According to PET-OMat-S (machine-learned potential), GaAl4Pt (P4/mmm, No. 123) has a cell volume per atom of 18.0 Å³/atom.

At the HSE06 level, GaBiF6 (R-3, No. 148) ((11-20) in-plane biaxial strain of -1%) shows a cell volume per atom of 16.1 Å³/atom.

According to PBEsol, ScIrRhAl (I-4m2) has a cell volume per atom of 14.6 Å³/atom.

At the PBEsol level, Hf2C (P-31m, No. 162) shows a cell volume per atom of 15.8 Å³/atom.

According to r²SCAN, AlGa2InSb4 (Amm2, No. 38) has a cell volume per atom of 30.5 Å³/atom.

According to HSE06, PdAu2Zn2 (R-3m) (at 3 GPa) has a cell volume per atom of 15.3 Å³/atom.

At the HISS level, Mo2Hf2CN2 (Imm2, No. 44) shows a cell volume per atom of 12.0 Å³/atom.

At the rMS-RPBEl level, ZrHf2N (Cmmm, No. 65) (+2.4% uniaxial deformation along [010]) shows a cell volume per atom of 17.8 Å³/atom.

According to r²SCAN, Al2SrPo4 (I422, No. 97) has a cell volume per atom of 36.6 Å³/atom.

At the HSE06 level, AsCu3 (Pm-3m, No. 221) (3 GPa) shows a cell volume per atom of 12.8 Å³/atom. As measured, AsCu3 (P-3c1) at ambient pressure has a volume of 13.48 Å³/atom (diffraction).

At the r²SCAN level, Si3O4 (Pbam, No. 55) shows a cell volume per atom of 10.0 Å³/atom.

According to mBEEF, chalcopyrite copper aluminum disulfide (+3% uniaxial deformation along [001]) has a cell volume per atom of 18.6 Å³/atom. Measurements on unstrained CuAlS2 (I-42d) find a volume of 18.57 Å³/atom (diffraction).

According to PET-OMat-S (machine-learned potential), AlCoPtZr (F-43m, No. 216) (remark: not the ground state) has a cell volume per atom of 15.8 Å³/atom.

According to PET-OMat-S (machine-learned potential), half-Heusler SnPdHf (F-43m, No. 216) ((111) in-plane biaxial strain of -1.2%) has a cell volume per atom of 21.1 Å³/atom. When unstrained SnPdHf (F-43m) is measured, the volume is 20.83 Å³/atom (diffraction).

At the PBEsol level, CoNbTiSi2 (I-4m2, No. 119) (7.5 GPa) shows a cell volume per atom of 14.3 Å³/atom.

At the r²SCAN level, PdWTi2 (P4/mmm, No. 123) shows a cell volume per atom of 15.7 Å³/atom.